Calculated properties

Ga4HgAs4S (space group R3m, rhombohedral) by HSE06+D3 => volume per atom 22.5 Å³ per atom
Al15CoMg8O32 (space group R-3m, rhombohedral) by r2SCAN => volume per atom 9.4 Å³ per atom
Ta15Ba2O32 (space group R-3, rhombohedral) by r2SCAN => volume per atom 12.8 Å³ per atom; vs lab value: volume 12.61 Å³/atom (diffraction)
SnPtTe (space group Pca2_1, orthorhombic) by r2SCAN => volume per atom 23.4 Å³ per atom
BeZn3O4 (space group I-42m, tetragonal) by r2SCAN+rVV10 => volume per atom 10.2 Å³ per atom
La9Ni2In3 (space group P-3m1) by r2SCAN => volume per atom 31.7 Å³ per atom
Ca3Ni8In4 (space group P63mc) by r2SCAN+rVV10 => volume per atom 16.9 Å³ per atom; vs lab value: volume 17.55 Å³/atom (diffraction)
YBi2O4Cl (space group P4/mmm) by r2SCAN => volume per atom 16.8 Å³ per atom; vs lab value: volume 16.46 Å³/atom (diffraction)
Sc2YS4 (space group C2/m, monoclinic) by r2SCAN => volume per atom 21.6 Å³ per atom
OsMnDy (space group Cmcm, orthorhombic) by r2SCAN => volume per atom 17.8 Å³ per atom
Ti5Zn4SiO16 (space group Cm, monoclinic) by r2SCANh => volume per atom 10.5 Å³ per atom
NbTiN2 (space group P6_3/mmc, hexagonal) by r2SCAN => volume per atom 10.1 Å³ per atom
Cd2ZnTe2Se (space group Cmc21) by r2SCAN => volume per atom 30.6 Å³ per atom
Cd2Nb2O7 (space group Fd-3m) by HSE06 => volume per atom 12.7 Å³ per atom; vs lab value: volume 12.67 Å³/atom (diffraction)
wurtzite boron monophosphide by r2SCAN+rVV10 => volume per atom 11.6 Å³ per atom; vs lab value: BP (F-43m): volume 11.68 Å³/atom (diffraction)
NiAs-type platinum monobismuthide by r2SCAN => volume per atom 23.0 Å³ per atom; vs lab value: volume 22.13 Å³/atom (diffraction)